Computed values

Fe15Co in Pm-3m
functional: DFT (PBEsol)
mean atomic volume: 11.0 Å³ per atom

Si2GeSn in Cm
functional: DFT-LDA
shortest Ge–neighbor distance in the first coordination shell: 2.414 Å
distance from Ge to its farthest first-shell neighbor: 2.612 Å

YSc3Al2N6 in Cm, No. 8, -1% uniaxial strain along [001]
functional: DFT (PBE)
unit-cell edge length a: 13.47 Å
cell parameter along the b axis: 3.232 Å
unit cell dimension c: 6.509 Å
density ρ: 4.367 g/cm3
average nearest-neighbor distance: 2.065 Å
shortest Sc–neighbor distance in the first coordination shell: 2.048 Å

ordered Mg0.75Cd0.25O in Pm-3m, No. 221, -1.5% biaxial strain in the (111) plane
functional: DFT (PBE)
elastic strain energy: 5.057 meV atom⁻¹
mean in-plane stress σ∥ (positive = tensile): -4.856 GPa

TaNbP2 in Imm2, +4.5% shear strain between [010] and [100]
functional: PET-OMat-S (machine-learned potential)
elastic strain energy: 18.44 meV atom⁻¹
shear stress τ: 8.068 GPa

SiS2 in P21/c, +1.5% biaxial strain in the (100) plane
functional: r²SCAN+rVV10
mean atomic volume: 23.4 Å³ per atom
lab value: unstrained SiS2 (I-42d): volume 21.34 Å³/atom (diffraction)

rock-salt NbN
functional: DFT (PBEsol)
remark: without LO-TO splitting
ω_max(Γ): 406 cm⁻¹

YScTaNbO8 in P2, No. 3, -3.6% uniaxial strain along [001], other dimensions held
functional: DFT (r2SCAN)
average nearest-neighbor distance: 1.943 Å
shortest O–neighbor distance in the first coordination shell: 1.861 Å
distance from O to its farthest first-shell neighbor: 2.466 Å

Pb3Si5Ge8 in Pmm2, No. 25
functional: PET-MAD-S 1.6 (machine-learned potential)
B0: 61 GPa

FeCoP in Pnma, No. 62
functional: DFT (PBEsol)
density ρ: 7.711 g/cm3
average nearest-neighbor distance: 2.158 Å
unit-cell edge length a: 5.578 Å
cell parameter along the b axis: 3.485 Å
unit cell dimension c: 6.459 Å
average distance from the Fe site to its 13 nearest neighbors: 2.568 Å

rock-salt SrTe in Fm-3m, No. 225, +1.6% biaxial strain in the (001) plane
functional: DFT (PBE)
lowest zone-center optical phonon frequency (negative if imaginary): 107.8 cm⁻¹

W5GeSi9 in Fmm2, -3% biaxial strain in the (001) plane
functional: DFT (PBE)
density of electronic states g(E) within roughly 0.4 eV on either side of the Fermi level: 0.165 states/eV per atom
elastic strain energy: 41.08 meV atom⁻¹
mean in-plane stress σ∥ (positive = tensile): -16.33 GPa